Computed values

PBE gives Co7GeSi (P3m1) a formation energy from the elements of -0.1 eV/atom.

PBE predicts that 4H-ZnS (-3% (0001) biaxial strain) has a static εr of 9. Experimentally, unstrained ZnS (F-43m) has a static permittivity of 8.9 (300 K, oscillator fit to infrared reflectivity).

r2SCAN predicts that orthorhombic W3MoGeSi7 (Amm2, orthorhombic) (-1.5% (010) biaxial strain) has an electronic density of states near the Fermi level (within about 0.4 eV) of 0.101 states/eV per atom, a ΔE vs. the undeformed cell of 10.57 meV per atom and an avg. in-plane stress (+ = tension) of -8.546 GPa.

PBE+D3(BJ) predicts that TaMoSe4 (P-6m2) (+2% biaxial strain in the (0001) plane) has an electronic density of states near the Fermi level (within about 0.2 eV) of 0.429 states/eV per atom, a ΔE vs. the undeformed cell of 10.03 meV per atom and an avg. in-plane stress (+ = tension) of 3.933 GPa.

HSE06@PBE predicts that AgAsO2 (C2) has a computed Eg of 3.6 eV.

PBEsol gives tetragonal Sr2PbTiO6 (P4mm, tetragonal) a G_Hill of 35.41 GPa, a Young's modulus (Voigt–Reuss–Hill average) of 92.35 GPa, a C11 of 194.1 GPa, a C12 of 98.66 GPa and a C13 of 78.84 GPa.

PBE predicts that Mo2WN3 (Cmc21) (on the lattice of Mo2CrN3) has an electronic density of states near the Fermi level (within about 0.4 eV) of 0.404 states/eV per atom.

vdW-DF-cx predicts that hcp Ag (P6_3/mmc, hexagonal) (remark: without LO-TO splitting) has a highest optical phonon frequency at Γ of 185 cm-1.

PBE gives orthorhombic Si2CN4 (Aea2, orthorhombic) (+2.4% (001) biaxial strain) a longest C bond length in the first coordination shell of 1.222 angstrom and a perpendicular strain ε⊥ along the (001) normal of -1.311 %.

PBE gives a two-dimensional structure of As2Sb2Se3Te3 a computed direct gap Eg,dir of 0.568 eV.

LDA predicts that orthorhombic MgGeN2 (Pna21) (-1% biaxial strain in the (001) plane) has a harmonic mean of the directional hole effective masses of 0.629 m₀, a ΔE vs. the undeformed cell of 2.728 meV per atom and an avg. in-plane stress (+ = tension) of -3.647 GPa.

PBE gives rhombohedral Y3InN4 (R-3m, rhombohedral) (+1.2% (0001) biaxial strain) a ΔE vs. the undeformed cell of 4.490 meV per atom and an avg. in-plane stress (+ = tension) of 4.116 GPa.

r2SCAN predicts that In2Sb2Se3Te3 (Imm2) (-2% uniaxial strain along [001]) has a longest Te bond length in the first coordination shell of 3.287 angstrom and an average lateral strain of 0.650 %.

PBE gives rhombohedral MnVO3 (R-3, rhombohedral) (pressurized to 1.5 GPa) a magnetic moment per atom of 0.8 μB per atom.

PBEsol gives tetragonal CdZrO2Se (P4/mmm, tetragonal) an electronic density of states near the Fermi level (within about 0.2 eV) of 0.225 states/eV per atom.

r2SCAN gives hexagonal PbMgSe2 (P-6m2, hexagonal) (remark: doubtful) an electronic density of states near the Fermi level (within about 0.2 eV) of 0.109 states/eV per atom.

LDA gives rhombohedral InGaO3 (R3c, rhombohedral) (+1.6% (11-20) biaxial strain) a computed direct gap Eg,dir of 1.583 eV. In the lab, unstrained InGaO3 (β-Ga2O3 type, C2/m) shows a band gap of 3.3 eV (approximate).

PBE predicts that rhombohedral Sn2Ge3Se3Te2 (R3m, rhombohedral) (-1.2% uniaxial deformation along [010]) has a ΔE vs. the undeformed cell of 0.770 meV per atom and an axial stress under uniaxial loading (tensile positive) of -0.726 GPa.

bond-order (force field) gives trigonal Cd3SeTe2 (P3m1, trigonal) (pressurized to 6 GPa) a lowest q = 0 optical phonon frequency ν_opt (minus sign if imaginary) of 40.24 cm-1.

PBE predicts that trigonal Sc2InGaO6 (P-3m1, trigonal) has a computed direct gap Eg,dir of 1.989 eV.

r2SCAN gives orthorhombic Ag3As (Pmm2, orthorhombic) a volume of 18 A^3/atom.

PBE predicts that tetragonal Sc2O2Te (I4/mmm, tetragonal) has a volume of 16 A^3/atom.

PBE+D3(BJ) predicts that IrRu3 (Pm-3m) has a volume of 14 A^3/atom.

MACE-MPA-0 (machine-learned potential) gives orthorhombic HfSn3O8 (Pmmm, orthorhombic) a volume of 11 A^3/atom.

PET-OMat-S (machine-learned potential) gives tetragonal Sn2CGe (P-4m2, tetragonal) (pressurized to 4 GPa) a lowest q = 0 optical phonon frequency ν_opt (minus sign if imaginary) of 71.97 cm-1.

MACE-MPA-0 (machine-learned potential) predicts that trigonal Mg2CdZn3O6 (P3m1, trigonal) (remark: without LO-TO splitting) has a highest optical phonon frequency at Γ of 530 cm-1.

PBE predicts that tetragonal HfMoN2 (P4/nmm, tetragonal) has a formation energy from the elements of -0.9 eV/atom.

LDA gives trigonal AuGaSe2 (P3m1, trigonal) (pressurized to 2 GPa) an electronic density of states near the Fermi level (within about 0.2 eV) of 0.299 states/eV per atom.

PBE predicts that trigonal Cd4Zn2S5Te (P3m1, trigonal) has a length of lattice vector a of 4.166 angstrom, a lattice parameter c of 20.41 angstrom, a ρ_calc of 4.700 g/cc, an average distance from each atom to its closest neighbor of 2.487 angstrom, a shortest Zn–neighbor distance in the first coordination shell of 2.340 angstrom and a longest Zn bond length in the first coordination shell of 2.613 angstrom.

PBEsol gives a two-dimensional structure of Ti3SnSe8 (biaxial strain ε∥ = -2%) a vacuum work function of 5.2 eV.

r2SCAN gives hexagonal LuGaO3 (P6_3cm, hexagonal) a bulk modulus of 185 GPa.

PBEsol predicts that rhombohedral Co3Sn2S2 (R-3m, rhombohedral) (alternating spin-up and spin-down (0001) planes) has an electronic density of states near the Fermi level (within about 0.4 eV) of 0.572 states/eV per atom, a maximum atom-resolved spin moment of 0.146 Bohr magnetons and an E − E(FM start) of 7.60 meV per Co atom. In the lab, Co3Sn2S2 (rhombohedral shandite, R-3m) shows an ordered moment of 0.3 μB (for Co, earlier transport measurements as cited).